Simulation summary

Task: estimate the HSE06, with r²SCAN's spin-orbit correction result for ordered In0.5Ga0.5Se0.5S0.5 [R3m, rhombohedral] (light: sun, lifetime: 1, gap: HSE06, bands: semilocal).
Answer: calculated bandgap of the PV cell absorber 1.69 eV

Q: What does HSE06, with r²SCAN's spin-orbit correction give for ordered Hg0.2Zn0.8Se [C2, monoclinic]?
A: The calculated bandgap of the PV cell absorber is 1.63 eV.

Q: What does HSE06, with r²SCAN's spin-orbit correction give for ordered In0.375Al0.625As [C2, monoclinic]?
A: The calculated bandgap of the PV cell absorber is 1.76 eV.

Q: What does HSE06, with r²SCAN's spin-orbit correction give for CuZnAlSe3 [C2221] (light: 520, lifetime: 1, gap: HSE06, bands: semilocal)?
A: The calculated bandgap of the PV cell absorber is 2.17 eV.

Task: estimate the HSE06, with r²SCAN's spin-orbit correction result for ordered Hg0.2Cd0.8Te [R3m, rhombohedral].
Answer: calculated bandgap of the PV cell absorber 0.88 eV
As measured, Hg0.2Cd0.8Te (alloy, F-43m) has a band gap of 1.05 eV (300 K, optical transmission).

Q: What does HSE06, with r²SCAN's spin-orbit correction give for ordered In0.375Ga0.125Al0.5As [P-42m, tetragonal] (light: sun, lifetime: 1, gap: HSE06, bands: semilocal)?
A: The calculated bandgap of the PV cell absorber is 1.48 eV.

Task: estimate the HSE06, with r²SCAN's spin-orbit correction result for ordered CuIn0.4Ga0.5Al0.1S2 [P1, triclinic].
Answer: calculated bandgap of the PV cell absorber 1.81 eV

Task: estimate the HSE06, with r²SCAN's spin-orbit correction result for ordered Ga0.8Al0.2As [I-4m2, tetragonal] (light: sun, lifetime: 1, gap: HSE06, bands: semilocal).
Answer: calculated bandgap of the PV cell absorber 1.49 eV
As measured, Ga0.8Al0.2As (alloy, F-43m) has a band gap of 1.76 eV (film, low temperature, -400 mV bias, photocurrent onset).

Q: What does HSE06, with r²SCAN's spin-orbit correction give for Cu3In2Ga3P2S6 [P-4m2, tetragonal]?
A: The calculated bandgap of the PV cell absorber is 1.47 eV.

Q: What does HSE06, with r²SCAN's spin-orbit correction give for TeSe2 [Ama2] (light: 520, lifetime: 1, gap: HSE06, bands: semilocal)?
A: The calculated bandgap of the PV cell absorber is 1.71 eV.

Q: What does HSE06, with r²SCAN's spin-orbit correction give for MgCd2Te3 [Cmc21, orthorhombic] (light: lamp, lifetime: 1, gap: HSE06, bands: semilocal)?
A: The calculated bandgap of the PV cell absorber is 1.87 eV.

Task: estimate the HSE06, with r²SCAN's spin-orbit correction result for CdAlSbSe [Pmn21, orthorhombic] (light: sun, lifetime: 1, gap: HSE06, bands: semilocal).
Answer: calculated bandgap of the PV cell absorber 1.40 eV

Task: estimate the HSE06, with r²SCAN's spin-orbit correction result for Cu5In2Ga3S10 [I-4] (light: 638, lifetime: 1, gap: HSE06, bands: semilocal).
Answer: calculated bandgap of the PV cell absorber 1.74 eV

Q: What does HSE06, with r²SCAN's spin-orbit correction give for PbMg2O4 [Imma, orthorhombic]?
A: The calculated bandgap of the PV cell absorber is 1.72 eV.

Q: What does HSE06, with r²SCAN's spin-orbit correction give for Mg2SnGeP4 [Pc] (light: 450, lifetime: 1, gap: HSE06, bands: semilocal)?
A: The calculated bandgap of the PV cell absorber is 2.14 eV.

Task: estimate the HSE06, with r²SCAN's spin-orbit correction result for AgZnInSe3 [Cm].
Answer: calculated bandgap of the PV cell absorber 0.94 eV